First-principles data

At the HSEsol level, ordered Hf0.5Zr0.5O2 in I41md, #109 (remark: doubtful: it includes the strain energy of another functional's geometry) shows a ΔE vs. P-4m2 order of -0.548 meV per atom.
At the MACE-MPA-0 (machine-learned potential) level, SrSnTi2Se6 in P4/mmm, #123 shows a softest optical mode frequency at q = 0 (negative if unstable) of -111.6 cm^-1.
According to DFT (PBE), RbCuAlN2 in P-4m2 has a density of states within about 0.2 eV of the Fermi energy of 0.497 states/eV per atom, a DOS spin polarization near E_F of 27.97 % and a largest atomic spin magnetic moment of 0.287 μB.
According to DFT (PBEsol), Ge3Si2C in P3m1, #156 (biaxially strained by -1% in the (11-20) plane) has a volume per atom of 18.0 Å³/atom.
According to hybrid DFT (HSE06), a sheet of SnSe2 has an electron affinity χ of 5.05 eV.
At the DFT (PBEsol) level, ZrTiVN3 in P3m1, #156 (biaxially strained by -3% in the (11-20) plane) shows a volume per atom of 9.5 Å³/atom.
According to HSE03, InLi7O4 in C2/m, #12 has a calculated minimum vertical band gap of 1.987 eV.
According to DFT (PBE), In4Ga2PAs5 in C2, #5 (biaxially strained by +1.5% in the (001) plane) has a strain energy per atom of 2.981 meV per atom and an average in-plane stress (tensile positive) of 1.151 GPa.
According to DFT (r2SCAN), high quartz (silica) has a calculated minimum vertical band gap of 6.419 eV. When SiO2 (P42/mnm) is measured, the optical gap is 8.75 eV (single crystal, 290 K, optical absorption threshold).
According to DFT (PBE), RhCo2 in P-6m2, #187 (uniaxial strain ε = -1% along [0001]) has an a-axis length of 2.620 Å, a c-axis length of 24.57 Å, a ρ of 10.04 g/cc, an average nearest-neighbor distance ⟨d_NN⟩ of 2.504 Å, a min. Rh–1NN distance of 2.586 Å and a largest Rh–ligand distance in the first coordination shell of 2.620 Å.
At the r2SCAN+D3(BJ)-ATM level, HfSnO4 in Pmma, #51 (biaxially strained by -1.5% in the (100) plane) shows a hole effective mass m_h* harmonically averaged over directions of 3.918 mₑ, a strain energy per atom of 6.629 meV per atom and an average in-plane stress (tensile positive) of -3.567 GPa.
According to DFT (PBE), Ti2CuAl in P4/mmm, #123 has a density of states within about 0.2 eV of the Fermi energy of 1.032 states/eV per atom, an average electron speed at the Fermi level of 2.957 10⁵ m/s, a DOS spin polarization near E_F of -12.60 %, a largest atomic spin magnetic moment of 0.334 μB, a directionally averaged bare plasma frequency of 4.498 eV and a bare in-plane plasma frequency ω_p,ab of 5.056 eV.
According to DFT-LDA, ordered Zr0.5Ti0.5N in P-6m2, #187 has a density of states within about 0.2 eV of the Fermi energy of 0.266 states/eV per atom.
At the MS2 level, ordered Ge0.5Si0.5O2 in I-4, #82 (remark: doubtful) shows a hole effective mass m_h* harmonically averaged over directions of 5.902 mₑ.
At the PBEsol+SOC level, MgZnSSe in Pmm2, #25 (uniaxial strain ε = +1% along [001]) shows a CBM effective mass of 0.17 mₑ.
According to DFT (PBE), Mo3Fe3Al2C2 in P-4m2, #115 (pressure: 4 GPa) has a volume per atom of 12.4 Å³/atom.